DFT results

According to r2SCAN meta-GGA, SrCaMnO4 [I4mm] has a volume of 12.1 Å³/atom.

At the r2SCANh level, Ba2CoReO6 [Fm-3m] shows a computed band gap of 1.16 eV.

According to r2SCAN+rVV10, LiMnAlF6 [P321] has a computed least direct gap of 4.45 eV.

According to r2SCAN meta-GGA, Na2BaSiS4 [I-42m] has a volume of 24.6 Å³/atom.

At the r2SCAN meta-GGA level, the (100) surface of Hf2Ni [I4/mcm] (no spin) shows a surface energy of 2.14 J/m2.

According to HSE06 hybrid DFT, K2BaMnV2O8 [P-3m1] has a Young's modulus in HSE06 of 90 GPa, a shear modulus of 35 GPa, a bulk modulus of 70 GPa and a shear modulus of the softest plane and direction of 28.9 GPa.

At the HSE06 fit to orders, Monte Carlo level, BaFe2O4 [Cmc2_1] (transition: Néel) shows a Néel temperature by the fit to orders in HSE06 of 715 K. As measured, it has a Néel temperature of 880 K (orthorhombic).

According to r2SCAN+rVV10, NaCl-type SrS has a volume of 27.2 Å³/atom. In the lab, it shows a volume of 27.27 Å³/atom (diffraction).

At the GW (G₀W₀@r2SCAN) level, palmierite-type Ba3Nb2O8 [R-3m] shows a computed band gap of 6.71 eV.

At the r2SCAN meta-GGA level, orthorhombic CaHfO3 [Pnma] shows a bulk modulus of 170 GPa.

According to r2SCAN meta-GGA, In2SiTe [I-42d] has a shear modulus of 22 GPa and a Young's modulus of 58 GPa.

At the r2SCAN meta-GGA level, V2FeSi [Ama2] shows a formation energy of -0.41 eV/atom.

According to HSE06 hybrid DFT, RbMnVO4 [P6_3] has a computed least direct gap of 3.68 eV.

At the HSE06 hybrid DFT level, NdZnAsO [P4/nmm] (remark: 4f levels left out) shows a computed band gap of 1.61 eV. In experiments on it, the band gap is 1.9 eV (optical).

At the AFQMC on cohesion (with the RPA's size correction) level, Be2GeSiN4 [I-4] shows a cohesive energy by AFQMC of 5.50 eV per atom and a share of the cohesive energy that comes from correlation of 37 %.

According to r2SCAN meta-GGA, SrNiH6 [R-3m] has an energy to give off H2 of -0.02 eV per molecule and a mass that the first step gives off as H2 of 1.32 %.

According to HSE06 hybrid DFT, Ag2CdSiSe4 [I-42m] has a computed least direct gap of 1.46 eV and a computed band gap with spin-orbit coupling of 1.38 eV.

At the r2SCAN meta-GGA level, the (210) surface of MnGa2 [P-1] shows a work function of 4.28 eV.

At the r2SCAN meta-GGA level, a (10-17)-oriented Zr2Mo2C3 surface [R-3m] shows a work function of 3.78 eV.

At the diffusion Monte Carlo on cohesion (with LDA's fixed nodes) level, CCl2F2 [Fdd2] shows a cohesive energy by diffusion Monte Carlo of 3.46 eV per atom.

At the r2SCAN meta-GGA level, Fe6AlGe [P4/mmm] shows a density of 7.44 g/cm³, an energy above competing phases of 5 meV/atom, a cohesive energy of 4.56 eV/atom and a states at Fermi level of 0.43 per eV per atom.

At the r2SCAN meta-GGA level, MnPt5 [Cmmm] shows a net magnetic moment of 0.86 μB/atom.

At the GLLB-SC level, TlGe3SbTe5 [R3m] shows a computed excess of the least direct gap over the band gap in GLLB-SC of 0.13 eV.

At the r2SCAN+rVV10 level, Pt3Te2 [R32] shows a volume of 20.9 Å³/atom.

At the HSE06 hybrid DFT level, GaAsSe [Pnma] shows a computed band gap of 1.81 eV.

According to r2SCAN meta-GGA, a (11-20)-oriented Li6Pd2Si surface [R-3m] has a work function of 2.74 eV.

At the r2SCAN meta-GGA level, Sr3Al2O6 [C2/c] shows a volume of 14.0 Å³/atom.

According to r2SCAN meta-GGA, Co3Ga3Ge [R-3m] has a formation energy of -0.10 eV/atom.

At the r2SCAN+rVV10 level, Hf2ZrGeO8 [I-42m] shows a formation energy of -3.36 eV/atom.

According to HSE06 hybrid DFT, Cu2ZnSiSe3S [P1] has a computed band gap of 2.15 eV.

At the PBEsol+DMFT at 600 K with a fixed double counting, paramagnetic level, Ba2NiZn [Amm2] (double counting: fixed, bands: pbesol, kelvin: 600) shows a paramagnet's gap by DMFT of 0.0 eV, a mass enhancement by DMFT of 1.10, an electronic heat capacity coefficient γ by DMFT, per formula unit of 7.0 mJ/(mol K²), a paramagnet's largest lasting local moment along one axis by DMFT of 0.00 μB and a largest instantaneous local moment along one axis by DMFT of 0.85 μB.

At the r2SCAN meta-GGA level, a (100)-oriented Ti5Pd4P4 surface [I4/m] shows a surface energy of 1.65 J/m2.